First-principles data

formula  system  theory  remark  result  observed
Sr/Sn co-substituted wurtzite AlN with cation-site fractions of 4.17% Sr and 4.17% Sn  fully relaxed Al₄₄Sr₂Sn₂N₄₈ supercell, one special quasi-random structure  HSE06 hybrid DFT  not checked against measurements  unit-cell edge length a 3.155 Å; c-axis lattice parameter 5.041 Å  -
Mg/Si co-substituted wurtzite AlN with cation-site fractions of 16.7% Mg and 16.7% Si  (0001) film, ε_xx = ε_yy = -3%, single SQS cell (Al₃₂Mg₈Si₈N₄₈)  r²SCAN+rVV10  not checked against measurements  unit-cell edge length a 3.023 Å; c-axis lattice parameter 5.068 Å  -
perovskite phase of CaHfO₃  (001) film, -1% epitaxial strain, P21/m structure, pseudocubic cell with a ≤ b  DFT (PBEsol)  not checked against measurements  unit-cell edge length a 3.935 Å; b lattice parameter 3.935 Å; c-axis lattice constant 4.003 Å; V per formula unit 61.93 Å³; average bond angle at anions shared by neighboring octahedra 145.3 °; maximum absolute deviation of the lattice angles α, β, γ from 90° 1.9 °  -
rutile TiO₂  (110) film clamped to the lattice of RuO2, space group Cmm2, the ideal rutile cell's axes a ≤ b  DFT (PBEsol)  not checked against measurements  unit-cell edge length a 4.506 Å; b lattice parameter 4.506 Å; c-axis lattice constant 3.094 Å; V per formula unit 31.40 Å³; maximum absolute deviation of the lattice angles α, β, γ from 90° 1.0 °  -
(111) superlattice composed of the perovskites SrTiO₃ and LaAlO₃  2/2 cation-plane stacking, zero stress, P1 symmetry, pseudocubic a ≤ b ≤ c  DFT (PBEsol)  not checked against measurements; functionals give different space groups  unit-cell edge length a 3.835 Å; b lattice parameter 3.836 Å; c-axis lattice constant 3.836 Å; V per formula unit 56.43 Å³; average bond angle at anions shared by neighboring octahedra 168.4 °; maximum absolute deviation of the lattice angles α, β, γ from 90° 0.1 °  -
AlN, layered hexagonal, buckling suppressed by constraint, Er dopant on 33.3% of cation sites  fully relaxed Al₃₂Er₁₆N₄₈ supercell, one special quasi-random structure  DFT-LDA  not checked against measurements  unit-cell edge length a 3.489 Å; c-axis lattice parameter 4.450 Å  -
rutile TiO2 with 1 Ga for Ti and 1 interstitial H in 16 formula units  lowest arrangement found, stress-free, space group P1, the ideal rutile cell's axes a ≤ b  DFT-LDA  not checked against measurements; the rutile cell can't hold a distortion that may lower it  unit-cell edge length a 4.511 Å; b lattice parameter 4.603 Å; c-axis lattice constant 2.923 Å; V per formula unit 30.35 Å³; maximum absolute deviation of the lattice angles α, β, γ from 90° 0.4 °  -
rutile (100) TiO₂/GeO₂ SL  5 + 1 cation layers per period, relaxed at zero stress, P2/m, referred to the ideal rutile unit cell axes  r²SCAN+rVV10  not checked against measurements  unit-cell edge length a 4.564 Å; b lattice parameter 4.556 Å; c-axis lattice constant 2.935 Å; V per formula unit 30.51 Å³; maximum absolute deviation of the lattice angles α, β, γ from 90° 0.2 °  -
AlN (wurtzite), Zr content 18.8% of cation sites, compensating cation vacancies 6.25% of cation sites  fully relaxed Al₃₆Zr₉N₄₈ supercell, one special quasi-random structure  r2SCAN meta-GGA  not checked against measurements  unit-cell edge length a 3.226 Å; c-axis lattice parameter 4.974 Å  -
GaN in the wurtzite structure  unstrained  DFT (PBEsol)  -  unit-cell edge length a 3.183 Å; c-axis lattice parameter 5.186 Å  -
ZrO₂ in the polar orthorhombic Pca2_1 structure with Al replacing 6.25% and Y replacing 6.25% of the cations, charge-balanced by vacancies on 3.12% of the O sites  fully relaxed Zr₂₈Al₂Y₂O₆₂ supercell, one special quasi-random structure  HSE06 hybrid DFT  not checked against measurements; a more distorted form of the stress-free polar phase is lower  unit-cell edge length a 5.282 Å; unit-cell parameter b 5.066 Å; c-axis lattice parameter 5.089 Å  -
L12 LuPd₃  -  DFT (PBEsol)  -  lattice parameter along the a axis 4.018 Å  a = 4.036 Å (diffraction)
layered hexagonal (held flat) Ga0.75Sc0.25N with compensating vacancies on 4.17% of the cation sites and compensating vacancies on 4.17% of the N sites  fully relaxed Ga₃₄Sc₁₂N₄₆ supercell, one special quasi-random structure  r2SCAN meta-GGA  -  unit-cell edge length a 3.409 Å; c-axis lattice parameter 4.578 Å  -
lutetium-doped Hf₀.₅Zr₀.₅O₂ in the polar Pca2_1 phase, Lu on 12.5% of cation sites with compensating V_O on 3.12% of O sites  fully relaxed Hf₁₄Zr₁₄Lu₄O₆₂ supercell, one special quasi-random structure  HSE06 hybrid DFT  not checked against measurements  unit-cell edge length a 5.253 Å; unit-cell parameter b 5.075 Å; c-axis lattice parameter 5.121 Å  -
Ba-doped SrTiO₃ perovskite (3 Ba replacing Sr per 4 f.u.)  lowest arrangement found, (001) film at -2% biaxial strain, space group P4mm, pseudocubic axes a ≤ b  DFT-LDA  not checked against measurements; for one orientation of the dopants  unit-cell edge length a 3.846 Å; b lattice parameter 3.846 Å; c-axis lattice constant 4.026 Å; V per formula unit 59.55 Å³; average bond angle at anions shared by neighboring octahedra 174.1 °  -
wurtzite Al₀.₇₅Sc₀.₂₅N alloyed with La at 8.33% of the cation sites  (0001) film, ε_xx = ε_yy = +3%, single SQS cell (Al₃₂Sc₁₂La₄N₄₈)  DFT-LDA  not checked against measurements  unit-cell edge length a 3.370 Å; c-axis lattice parameter 4.836 Å  -